Simulation summary

When SrNi3O4 (Pm-3n) is calculated with r2SCAN, the volume is 10.6 Å³/atom. When InCuAuNi (P42/mmc, No. 131) is calculated with PBEsol, the density of states within about 0.4 eV of the Fermi level is 0.426 states/eV per atom and the energy relative to the F-43m order is -3.731 meV/atom. When H4CrNBr3 (P63) is calculated with r2SCAN-L, the magnetic moment is 0.44 μB/atom. When SnMgCl6 (R-3, No. 148) is calculated with PBEsol (remark: doubtful: two programs disagree under PBEsol), the Poisson's ratio (Hill average) is 0.217. We ran OFR2 on NiFe7 (Fm-3m, No. 225) (remark: not the ground state) and found that its magnetic moment is 2.38 μB/atom. When PbPdS2Te (C2/m, No. 12) is calculated with r2SCAN+rVV10, the volume is 28.4 Å³/atom. When NiAg2CuO4 (P2/m) (+1% biaxial strain in the (001) plane) is calculated with HSE06, the magnetic moment is 0.37 μB/atom. We ran PBEsol on Fe3Au5CoNi (Pm) and found that its magnetic moment is 1.11 μB/atom. When Pt6V2B (Fm-3m, No. 225) is calculated with GAM, the volume is 14.8 Å³/atom. We ran r2SCAN on Mn6Al5Ge (Cmmm) and found that its density of states within about 0.4 eV of the Fermi level is 0.674 states/eV per atom, its spin polarisation near the Fermi level is -24.97 % and its largest spin moment on one atom is 2.849 μB. When Fe2PdTe4 (C2/m, No. 12) (parallel (FM) spin order) is calculated with AM05, the volume is 20.5 Å³/atom. Experimentally, unstrained CuAl2 (I4/mcm) has a volume of 14.96 Å³/atom (diffraction). When θ-CuAl2 (+1.2% (100) biaxial strain) is calculated with EAM (force field), the volume is 14.9 Å³/atom. When Sc2LiNaS4 (P3m1, No. 156) (-4.5% (0001) biaxial strain) is calculated with MN15-L, the hole mass (harmonic mean over directions) is 0.534 m_e. We ran PBEsol on FeYB (P4/nmm, No. 129) (P = 16 GPa) and found that its magnetic moment is 0.00 μB/atom. We ran rVV10 on C7H7BrN2O (P-1, No. 2) and found that its formation energy is -0.27 eV/atom. When Pt3TaSe8 (C2/m, No. 12) (+1.6% [001] uniaxial strain, lateral dimensions fixed) is calculated with HSE03, the calculated band gap is 0.00 eV. We ran r2SCAN on Mo5Ru (P4/mmm) and found that its density is 10.42 g/cm³, its mean distance to the nearest neighbour is 2.700 Å, its lattice constant a is 3.138 Å, its lattice constant c is 9.396 Å and its mean distance from the Mo site to its first shell of neighbours is 2.811 Å. We ran SCAN on In3Zn3Ir4 (P2/m, No. 10) and found that its density of states within about 0.2 eV of the Fermi level is 0.390 states/eV per atom. We ran r2SCAN+rVV10 on scandium(III) telluride (Sc2Te3) (R-3c, No. 167) and found that its hole mass (harmonic mean over directions) is 0.186 m_e. When WZr2Si2 (P4/mbm, No. 127) (+2.4% (001) biaxial strain) is calculated with PBEsol, the reflectance at 589 nm is 48.30 %, the extinction coefficient at 589 nm is 2.594, the refractive index at 193 nm is 2.127 and the extinction coefficient at 193 nm is 2.578. When In2F3 (C2/m, No. 12) (+1.5% (001) biaxial strain) is calculated with DD-r2SCANH, the calculated band gap is 2.87 eV. We ran DD-RSH-CAM on K2NiF4-type calcium orthogermanate and found that its calculated band gap is 6.62 eV. We ran SevenNet-0 (machine-learned potential) on RuGdNaH6 (F-43m, No. 216) (remark: without LO-TO splitting) and found that its highest zone-center phonon is 1826 cm-1. When In2B2NAs3 (Amm2, No. 38) is calculated with optB88-vdW, the volume is 18.8 Å³/atom.